compound	symmetry	functional	result	experimental value
Gd2S3-type Y2O3	Pnma	r2SCAN	density ρ 5.86 g cm⁻³; decomposition energy (negative if stable) 101 meV/atom; cohesive energy of the solid 7.12 eV per atom	Y2O3 (cubic, Ia-3): density 5.03 g/cm³ (X-ray density), cohesive energy 7.27 eV per atom (atomization enthalpy at 298 K, thermochemical cycle)
Sc3TiTa4C8	No. 12	r2SCAN	density ρ 9.15 g cm⁻³; decomposition energy (negative if stable) 2 meV/atom; cohesive energy of the solid 7.69 eV per atom; N(EF) 0.15 per eV per atom	-
Ag2HgGeSe3S	No. 8	r²SCAN+rVV10	density ρ 6.30 g cm⁻³; decomposition energy (negative if stable) 24 meV/atom; cohesive energy of the solid 3.02 eV per atom	-
ThP2O7	No. 29	r2SCAN	density ρ 3.84 g cm⁻³; decomposition energy (negative if stable) 15 meV/atom; cohesive energy of the solid 6.23 eV per atom	ThP2O7 (α, cubic, Pa-3): density 4.06 g/cm³ (powder)
La2O3	No. 12	r2SCAN	density ρ 5.92 g cm⁻³; decomposition energy (negative if stable) 91 meV/atom; cohesive energy of the solid 6.87 eV per atom	La2O3 (P-3m1): cohesive energy 7.03 eV per atom (with the zero-point motion left in, extrapolated to 0 K, from enthalpies of formation and atomisation); La2O3 (hexagonal, P-3m1): density 6.51 g/cm³ (X-ray)
Li29Zn2O(CN2)15(NH2)	P1	r2SCAN	density ρ 1.70 g cm⁻³; decomposition energy (negative if stable) 35 meV/atom; cohesive energy of the solid 4.70 eV per atom	-
SbB3O6	No. 205	r2SCAN	density ρ 2.30 g cm⁻³; decomposition energy (negative if stable) 53 meV/atom; cohesive energy of the solid 6.05 eV per atom	-
Cs2Cd6S7	P-421m	r²SCAN+rVV10	density ρ 4.80 g cm⁻³; decomposition energy (negative if stable) 21 meV/atom; cohesive energy of the solid 3.01 eV per atom	-